DFT results

Ti2Pt2SnSi in P-4m2 / HSE12s / computed VBM–CBM gap: 1.29 eV
YAlO3 in Pmc21 / hybrid DFT (HSE06) / computed VBM–CBM gap: 6.10 eV
Ba3V2O8 in R-3m, -1.5% uniaxial strain along [1-100] / DFT (LDA) / computed VBM–CBM gap: 3.70 eV [experiment: unstrained Ba3V2O8 (R-3m): band gap 3.8 eV (powder, diffuse reflectance)]
Pt<sub>2</sub>SSe<sub>5</sub>Zr in Cm / r2SCAN+rVV10 / computed VBM–CBM gap: 0.68 eV
S<sub>2</sub>Se<sub>4</sub>SiSn<sub>2</sub> in P3m1, at 1 GPa / HSE06+D3 / computed VBM–CBM gap: 0.84 eV
ordered Ga<sub>0.5</sub>In<sub>0.5</sub>P<sub>0.5</sub>Sb<sub>0.5</sub> in I2<sub>1</sub>2<sub>1</sub>2<sub>1</sub> / hybrid DFT (HSE06) / computed VBM–CBM gap: 0.56 eV
SnS (stannous sulfide) in Cmc2<sub>1</sub>, at 1 GPa / LDA (VWN) / computed VBM–CBM gap: 0.68 eV [experiment: SnS (alpha-SnS, orthorhombic Pnma) at ambient pressure: band gap 1.05 eV]
AuCsMgTe<sub>2</sub> in Cmme, -3% biaxial strain in the (010) plane / EV93 / computed VBM–CBM gap: 2.59 eV
rhombohedral dibismuth tritelluride, at 4.5 GPa / TASK / computed VBM–CBM gap: 0.61 eV [experiment: Bi2Te3 (trigonal, R-3m) at ambient pressure: band gap 0.13 eV]
AsC<sub>2</sub>PTi<sub>4</sub> in P-6m2, on the lattice of Ti4C2SbP / HISS / computed VBM–CBM gap: 0.00 eV
Li2Hg2PSb in R3m, -1.5% uniaxial strain along [1-100], other dimensions held / BLYP / computed VBM–CBM gap: 0.00 eV
Ni2CuGa in I-4m2 / DFT-PBEsol / computed VBM–CBM gap: 0.00 eV
C54-titanium disilicide, -1% biaxial strain in the (010) plane / hybrid DFT (HSE06) / computed VBM–CBM gap: 0.00 eV [experiment: unstrained TiSi2 (face-centred orthorhombic, Fddd): band gap 0 eV (a metal, no gap)]
Mg5Zr3 in I4/mmm / hybrid DFT (HSE06) / computed VBM–CBM gap: 0.00 eV
Mn<sub>6</sub>SSe<sub>4</sub>Te in Cm / hybrid DFT (HSE06) / computed VBM–CBM gap: 1.39 eV
C<sub>5</sub>Si<sub>3</sub>W<sub>2</sub> in R3m / DFT-PBEsol / computed VBM–CBM gap: 0.00 eV
Br<sub>6</sub>CaLaNa in P3, -2.25% biaxial strain in the (11-20) plane / PBEsol+D3 / computed VBM–CBM gap: 3.15 eV
Pt2SSe2Te in P3m1 / hybrid DFT (HSE06) / computed VBM–CBM gap: 0.37 eV
ordered Mg<sub>0.4</sub>Cd<sub>0.4</sub>Zn<sub>0.2</sub>Te in R3m, +2.25% shear strain between [0001] and [1-100] / HSE12 / computed VBM–CBM gap: 2.31 eV
KTaO3 in Pm-3m, +3.6% shear strain between [110] and [001] / DFT-PBEsol / computed VBM–CBM gap: 2.06 eV [experiment: unstrained KTaO3 (cubic perovskite, Pm-3m): band gap 3.65 eV (77 K, second of two analyses of same data, Faraday effect)]
ordered Sc<sub>0.4</sub>In<sub>0.4</sub>Al<sub>0.2</sub>N in R3m, at 8 GPa / TASK / computed VBM–CBM gap: 2.69 eV
Pt3Cd2Cu in P-3m1, on the lattice of Pt3Ag2Cu / hybrid DFT (HSE06) / computed VBM–CBM gap: 0.00 eV
Hf<sub>4</sub>Mg<sub>3</sub>Zr<sub>2</sub> in P-1, at 4 GPa / DFT (r2SCAN) / computed VBM–CBM gap: 0.00 eV
Hf4Cr in I4/m, at 6 GPa / DFT-PBEsol / computed VBM–CBM gap: 0.00 eV
HfS<sub>6</sub>Se<sub>4</sub>Sn<sub>4</sub> in P3m1 / HSE06+D3(BJ) / computed VBM–CBM gap: 0.99 eV
As<sub>2</sub>B<sub>5</sub>P<sub>2</sub>Sb in R3m / HISS / computed VBM–CBM gap: 1.20 eV
S<sub>2</sub>SeY<sub>2</sub> in C2/c / AM05 / computed VBM–CBM gap: 1.41 eV
Ca3La2 in R-3m, at 4 GPa / hybrid DFT (HSE06) / computed VBM–CBM gap: 0.00 eV
ordered AgBS<sub>0.5</sub>Se<sub>1.5</sub> in C2 / HISS / computed VBM–CBM gap: 2.95 eV
Hf<sub>3</sub>PtSe<sub>6</sub>Te<sub>2</sub> in P2/m / DFT (r2SCAN) (remark: doubtful: the gap is so narrow that the bands may be crossed or inverted) / computed VBM–CBM gap: 0.03 eV
ordered W<sub>0.4</sub>Mo<sub>0.6</sub> in Fmmm / DFT (r2SCAN) / computed VBM–CBM gap: 0.00 eV
Al<sub>2</sub>B<sub>2</sub>CaO<sub>7</sub> in R32 / HSE12s / computed VBM–CBM gap: 6.77 eV